formula; symmetry; case; method; remark; valence band maximum below the vacuum level [eV]; observed
SrMg2CO; -; (11-20) surface slab, slab thickness of about 8 Å, indexed in the ordered cell, Sr atoms nearest the surface replaced with Pb; PBEsol; -; 3.92; -
GeHfO3; -; freestanding sheet; optB88-vdW; -; 5.84; -
monoclinic Pb2Be2MgS5; C2/m; (100)-oriented surface, d_slab = 19.3 Å; HSE06@PBE; -; 5.77; -
orthorhombic WTiO4; Imm2; (100)-oriented surface, d_slab = 6.0 Å; PBE; -; 4.14; -
Cu3In2AlO6; C2/m; (100) surface, 10.1 Å film; RPBE; -; 4.68; -
hexagonal BN; P-6m2; freestanding sheet, 2L; HSE06; doubtful; 6.60; -
Mg3BrCl5; -; freestanding sheet; HSE06; -; 8.79; -
Sb2Se3; Pnma; sheet, 2 layers; SCAN; -; 5.11; Sb2Se3 (orthorhombic, Pbnm setting, Pnma): ionisation energy 5.13 eV ((100) face, XPS valence band edge and secondary electron cut-off)
1T-HfSe2; -; freestanding sheet, 4L; revPBE; -; 5.49; -
CdS; -; (11-20) surface slab, thickness ≈ 8 Å; r2SCAN; -; 6.39; -
hexagonal WSeTe; P63mc; freestanding sheet, 2L; HSE03; doubtful: the step to a band edge, which was taken from another method's bands, may not hold here; 4.18; -
CuPt-ordered InGaSb2; R3m; (11-20)-oriented surface, d_slab = 9.1 Å; HSEsol; -; 5.00; -
Ge3H; -; sheet, with F for the outermost H; PBEsol; -; 7.04; -
alpha-Ga2O3; R-3c; (0001)-oriented surface, d_slab = 6.8 Å; HSE06@PBE; -; 8.41; -
rhombohedral CdZnSeTe; R3m; (11-20)-oriented surface, d_slab = 8.8 Å; PBE; -; 5.49; -
Sn3PbO4; -; freestanding sheet; r2SCAN+rVV10; doubtful; 5.78; -
rhombohedral ZnZrO3; R3c; (11-20)-oriented surface, d_slab = 5.3 Å; PBEsol; -; 6.63; -
ZrGeO4; -; (001) surface slab, thickness ≈ 10 Å; PBEsol; -; 7.52; -
Hf2ZrS4Te2; C2/m; sheet, 1 layer; HSE06@PBE; -; 5.98; -
tetragonal GeO2; -; (100)-oriented surface, d_slab = 8.8 Å; HSE06@PBE; -; 9.88; -
cotunnite (PbCl2); Pnma; (100)-oriented surface, d_slab = 11.3 Å; PBEsol; -; 5.79; -
InGa4As5; R3m; (11-20) surface, 4.1 Å film; r2SCAN; -; 5.43; -
hexagonal La2O3; -; (0001)-oriented surface, d_slab = 12.1 Å; PBEsol+D3(BJ)+SOC; -; 5.52; -
alpha-GeSe; Pnma; freestanding sheet, 2L; HSE06; -; 4.82; GeSe (orthorhombic layered, Pnma): ionisation energy 5.48 eV (XPS)